Computed values

1. BaScO2 in P4/nmm: DFT (r2SCAN) computed VBM–CBM gap 0.00 eV
2. TaCu3Po4 in P-43m: DD-r2SCANH with spin-orbit coupling computed VBM–CBM gap 1.25 eV
3. Nb3S4 in P6_3/m: B3LYP computed VBM–CBM gap 0.00 eV [lab value: band gap 0 eV (a metal, no gap)]
4. Ca2SnTe3 in P-3m1: HSE06 with spin-orbit coupling computed VBM–CBM gap 1.56 eV
5. Zn2TaN3 in Cmc2_1: DD-r2SCANH with spin-orbit coupling computed VBM–CBM gap 3.76 eV [lab value: Zn2TaN3 (alloy, P63mc): band gap 2.4 eV (film, UV-Vis absorption)]
6. W2SeS3 in Cmce: hybrid DFT (HSE06) computed VBM–CBM gap 1.53 eV
7. Cu2BeGeSe4 in I-4: hybrid DFT (HSE06) computed VBM–CBM gap 1.35 eV
8. BaSn2Te2 in P-3m1: r2SCAN+rVV10 computed VBM–CBM gap 0.00 eV
9. BeGaAl2GeN5 in Cmc2_1: DFT (r2SCAN) computed VBM–CBM gap 3.10 eV
10. ordered CaCeAlGe0.75Si0.25O6 in R3: r2SCAN+U computed VBM–CBM gap 1.95 eV
11. TeSe2 in P-3m1: hybrid DFT (HSE06) computed VBM–CBM gap 0.33 eV
12. Cd2ZnSe3 in Cc: an optimally tuned hybrid with spin-orbit coupling computed VBM–CBM gap 2.07 eV [lab value: Cd2ZnSe3 (alloy, P63mc): band gap 1.99 eV (295 K, photoluminescence)]
13. Ca5Cu4AuN5 in P4_2/m: hybrid DFT (HSE06) computed VBM–CBM gap 1.26 eV
14. ordered Mg0.5Cd0.5Se in I-42d: hybrid DFT (HSE06) computed VBM–CBM gap 2.57 eV
15. ordered Sc2Sn0.125Si1.875O7 in R-3c: hybrid DFT (HSE06) computed VBM–CBM gap 5.67 eV
16. SnGe9 in I-4: hybrid DFT (HSE06) computed VBM–CBM gap 0.50 eV [lab value: Ge0.9Sn0.1 (alloy, Fd-3m): smallest direct gap 0.53 eV (film, 59 nm, 82 K, photovoltage spectroscopy)]
17. ordered BeSe0.5S0.5 in P3m1: hybrid DFT (HSE06) computed VBM–CBM gap 4.08 eV
18. Ba6Si2O9S in Fm-3m: DFT (r2SCAN) computed VBM–CBM gap 3.90 eV
19. KSrRu3As3 in P4/nmm: r2SCAN+rVV10 computed VBM–CBM gap 0.00 eV
20. GdAg8Hg15BeB7Se32 in P-4: hybrid DFT (HSE06) computed VBM–CBM gap 0.96 eV
21. IrPt in C2/m: DFT (r2SCAN) computed VBM–CBM gap 0.00 eV
22. RbGd2H2S2 in P6_3/mmc: DFT (r2SCAN) computed VBM–CBM gap 0.00 eV
23. RbSbO3 in R-3: r2SCAN+rVV10 computed VBM–CBM gap 3.49 eV
24. KSr2HfTi2ON5 in P4/nmm: hybrid DFT (HSE06) computed VBM–CBM gap 2.02 eV